We ran HSE06+D3 on a sheet of dehydroxylated pyrophyllite (Al2Si4O11) (P-1) (1 layer) and found that its calculated band gap is 6.29 eV.
When an Ag_Ta center in tantalum tetratelluride (C2/c) (1 in 6) is calculated with HSE06, the calculated widest gap near the Fermi level is 0.322 eV and the calculated gap between filled and empty levels is 0.322 eV. When undoped TaTe4 (P4/mcc) is measured, the band gap is 0 eV (metallic, no gap).
We ran PBEsol on ordered InAs₀.₄Sb₀.₆ (C2/m) and found that its density of states within about 0.2 eV of the Fermi level is 0.553 states/eV per atom.
We ran r2SCAN on MnAgAl2 (P4/mmm) and found that its density of states within about 0.2 eV of the Fermi level is 0.367 states/eV per atom, its mean Fermi velocity is 6.335 10⁵ m/s, its spin polarisation near the Fermi level is -12.66 % and its largest spin moment on one atom is 3.102 μB.
We ran HSEsol on the (100) surface plane of magnesium cadmium zinc sulfide Mg₂CdZn₂S₅ (I-4m2) (3.9 Å film) and found that its electron affinity is 3.12 eV.
We ran r2SCAN on the calcium zinc tungsten oxide CaZnW₂O₈ (I-4) (remark: doubtful: the cell and its end members may not have kept one structure) and found that its energy of mixing from CaWO4 and ZnWO4 in the I41/a structure is 33.45 meV/atom.
When a neutral O interstitial in PbZrO3 (Imma) (30-atom cell, from the pure elements) is calculated with r2SCAN+rVV10, the formation energy is 2.71 eV.
When an In_Al center (next to 4 As) in GaAl₃P₂As₂ (P-4m2) (1 in 12) is calculated with r2SCAN, the substitution energy is 0.68 eV.
We ran PET-OMat-S (machine-learned potential) on the (001) surface plane of chromium zirconium sulfide Cr₂ZrS₄ (C2/m) (10.8 Å film) and found that its surface energy is 0.24 J/m2.
We ran MACE-MPA-0 (machine-learned potential) on BaCaP2 (P-6m2) and found that its volume is 28.8 Å³/atom.
When cobalt monoboride (Pnma) is calculated with HSE06, the shear modulus (Hill average) is 178.6 GPa, the Young's modulus (Hill average) is 456.6 GPa, the Poisson's ratio (Hill average) is 0.278, the longitudinal speed of sound in a polycrystal is 8.629 km/s, the transverse speed of sound in a polycrystal is 4.783 km/s and the elastic Debye temperature is 813.4 K. Experiment gives it a Debye temperature of 696 K (calorimetric, low-temperature specific heat).
We ran PBEsol on the (010) surface plane of hafnium titanium tantalum nitride Hf₃Ti₂TaN₆ (C2/m) (14.0 Å film) and found that its density of states within about 0.2 eV of the Fermi level is 0.427 states/eV per atom.
When a Nb_Mo center in α-molybdenum diboride (P6/mmm) (25% Nb) is calculated with LDA, the density of states within about 0.4 eV of the Fermi level is 0.448 states/eV per atom.
We ran PBEsol+SOC on the Fe-Al compound Fe₅Al₆ (Immm) and found that its density of states within about 0.4 eV of the Fermi level is 0.874 states/eV per atom, its largest spin moment on one atom is 1.782 μB and its largest orbital moment on one atom, in size is 0.071 μB.
When the scandium manganese cobalt carbide ScMnCo₂C (P4/mmm) is calculated with PBEsol, the volume is 10.9 Å³/atom.
When the (110) surface plane of V-Ru-Ga compound VRuGa (I4mm) (10.6 Å film) is calculated with r2SCAN, the density of states within about 0.2 eV of the Fermi level is 0.690 states/eV per atom.
We ran r2SCAN+SOC on the (110) surface plane of Mo-Pt compound MoPt₃ (Pmmm) (9.0 Å film) (remark: doubtful: it includes the strain energy of another functional's geometry) and found that its surface energy is 1.90 J/m2.
We ran MS-B86bl on a neutral v_Ta center (site 3 of 3) in Ta-V-Sn compound Ta₃V₄Sn (P4/mmm) (32-atom cell, from the pure elements) (remark: doubtful: it includes the strain energy of another functional's geometry) and found that its formation energy is 2.92 eV.
We ran HSE06 on the (111) surface plane of Ra-Sn compound Ra₂Sn (Fm-3m) (9.8 Å film) and found that its calculated band gap is 0.24 eV.
When the (100) surface plane of La-Pt-Pd-Ga compound LaPtPdGa₂ (P4/nmm) (4.3 Å film) is calculated with mBEEF, the calculated band gap is 0.00 eV.
When the (10-10) surface plane of Ru-Ir compound RuIr₃ (P6₃/mmc) (9.4 Å film) is calculated with LDA, the density of states within about 0.2 eV of the Fermi level is 1.363 states/eV per atom.
When the (11-20) surface plane of CaHSBr (P6₃mc) (6.5 Å film) is calculated with HSE06, the distance between the film's outermost nuclei is 4.503 Å and the shortest distance between two atoms is 1.343 Å.
We ran r2SCAN on SrAg2SnS4 (I222) and found that its volume is 24.0 Å³/atom.
When the V-Pd-Au compound VPdAu (C2/c) is calculated with HSE06, the calculated band gap is 0.00 eV.
We ran HSE12s on Sc₄FeCoSi₂Ge₂ (Cm) and found that its volume is 16.3 Å³/atom.
When the (110) surface of Au5Cu (P4/mmm) (8.1 Å film) is calculated with OFR2 (remark: doubtful: it includes the strain energy of another functional's geometry), the surface energy is 1.22 J/m2.
We ran PBEsol on a (010) slab of beryllium zinc sulfide BeZnS₂ (about 12 Å thick ({10-10} on the underlying hexagonal axes), with Se for the outermost S) and found that its mean distance to the nearest neighbour is 2.170 Å, its height between the outermost atoms is 10.92 Å and its distance from a replaced site to the nearest atom of the rest of the film is 2.217 Å.
We ran HSE12 on a neutral V_Cl center (site 1 of 3) in tantalum(IV) chloride (C2/m) (40-atom cell) and found that its calculated gap between filled and empty levels is 1.388 eV, its net spin moment of the cell is 1 μB and its largest spin moment on one atom is 0.255 μB.
When wolframite nickel tungsten oxide is calculated with HSE06 (remark: not the ground state), the calculated band gap is 3.61 eV. Measurements on it find a band gap of 2.97 eV (wolframite).
When a neutral V_Se center (site 2 of 2) in Pb₅S₂Se₂Te (Cm) (30-atom cell, from the pure elements) is calculated with HSE06 (remark: doubtful: it includes the strain energy of another functional's geometry), the formation energy is 2.40 eV.
When Cd4PbSn3S8 (Pmm2) is calculated with SCAN+rVV10 (remark: doubtful: it includes the strain energy of another functional's geometry), the formation energy is -0.58 eV/atom.
When a Pb_Li center (6-fold site) in ordered Cs₀.₄Li₀.₆At (C2/m) (1 in 9) is calculated with HSE06, the calculated widest gap near the Fermi level is 2.436 eV, the calculated gap between filled and empty levels is 1.392 eV, the net spin moment of the cell is 1 μB and the largest spin moment on one atom is 0.480 μB.